Calculated properties

compound & symmetry & theory & result & experimental value \\
\hline
LiAgPS$_3$ & No. 162 & HSE06 & theoretical band gap 2.24 eV & - \\
SrInSi & P63/mmc & r2SCAN & bulk modulus 46 GPa & - \\
V$_3$Mo$_3$SnSi (vanadium molybdenum tin silicide) & No. 146 & PBE & shear modulus 108 GPa; Young's modulus 276 GPa & - \\
PbCdOCl$_2$ & No. 14 & HSE06 & theoretical band gap 4.36 eV & - \\
Ca$_2$Fe$_2$O$_5$ (dicalcium ferrite) & No. 26 & r2SCAN+U+rVV10 & energy above competing phases 17 meV/atom & - \\
La$_2$IrAuBi$_2$ intermetallic & No. 115 & r2SCAN & magnetic moment 0.00 μB per atom & - \\
double perovskite cesium sodium iron chloride & - & r2SCAN+U+rVV10 & density 3.42 g/cm³ & - \\
InNbO$_4$ (indium orthoniobate) & No. 30 & r2SCAN & density 6.19 g/cm³; energy above competing phases 24 meV/atom; cohesive energy 5.85 eV/atom & - \\
LiGaO2 & I41/amd & r2SCAN & shear modulus 101 GPa; Young's modulus 246 GPa & - \\
Na$_3$H$_5$S$_2$O$_{10}$ & No. 1 & the learned potential PET-MAD, at its own relaxed structure and not DFT's & volume, as a learned potential alone relaxes it 10.84 Å³ per atom; formation energy, as a learned potential alone relaxes it -1.545 eV per atom; energy above rivals, as a learned potential alone relaxes it 29 meV per atom & - \\
Ra2LaOsO6 & Fm-3m & PBE0 & theoretical band gap 2.74 eV & - \\
NaPF6 & P42/mcm & r2SCAN & formation energy -2.94 eV per atom & - \\
alpha-Al2O3 & R-3c & r2SCAN & magnetic moment 0.00 μB per atom & - \\
monoclinic Ba$_2$BiSbO$_6$ & - & PBE & magnetic moment 0.00 μB per atom & - \\
BeB2O4 & Cc & HSE06 & theoretical least direct gap 9.85 eV; density 3.18 g/cm³; energy above competing phases 30 meV/atom & - \\
KIr$_2$Ge$_2$ (potassium iridium germanide) & No. 139 & PBEsol & volume 19.1 Å³ per atom & - \\
Ca3LuCu & Cmcm & r2SCAN & density 3.53 g/cm³; energy above competing phases 44 meV/atom; cohesive energy 2.96 eV/atom; states at Fermi level 1.11 per eV per atom & - \\
Li$_2$AgYBr$_6$ (lithium silver yttrium bromide) & No. 5 & r2SCAN+rVV10 & magnetic moment 0.00 μB per atom & - \\
NaHg intermetallic & No. 227 & r2SCAN & volume 23.7 Å³ per atom & NaHg (Cmcm): volume = 25.26 Å³/atom (diffraction) \\
Rb$_2$Sn$_2$O$_3$ (rubidium tin oxide) & No. 166 & a learned potential, harmonic, on a structure that the potential relaxed and DFT didn't & lowest optical phonon at Γ (negative if imaginary) by a learned potential 56 cm⁻¹; highest phonon at Γ without the LO shift by a learned potential 718 cm⁻¹; lowest phonon among the waves that double the cell (negative if imaginary) by a learned potential 42 cm⁻¹; most imaginary phonon (negative, or 0 if there is none) by a learned potential 0 cm⁻¹; top of the phonon spectrum by a learned potential 755 cm⁻¹; mean phonon frequency by a learned potential 210 cm⁻¹ & - \\
CuRhO(PO4) & C2/c & r2SCANh & formation energy -1.57 eV per atom & - \\
LaCl (lanthanum monochloride) & No. 166 & r2SCAN & formation energy -1.79 eV per atom & - \\
Sr2CoReO6 & I4/m & r2SCAN & largest atomic moment 2.42 μB; magnetisation 0.00 T; lead of parallel spins over the best other order -12 meV per magnetic atom & - \\
BaFe2O4 & Pmna & r2SCAN+U & largest atomic moment 3.66 μB; magnetisation 0.00 T; lead of parallel spins over the best other order -286 meV per magnetic atom & BaFe2O4 (gamma, stuffed tridymite, orthorhombic Cmc2_1, Cmc21): ordered moment = 3.74 μB (for Fe, 300 K, neutron powder diffraction) \\